Formula	Space group	Functional	Volume [Å³/atom]	observed
indium	P6_3/mmc	PBE+D3	26.8	In (I4/mmm): volume 26.14 Å³/atom (diffraction)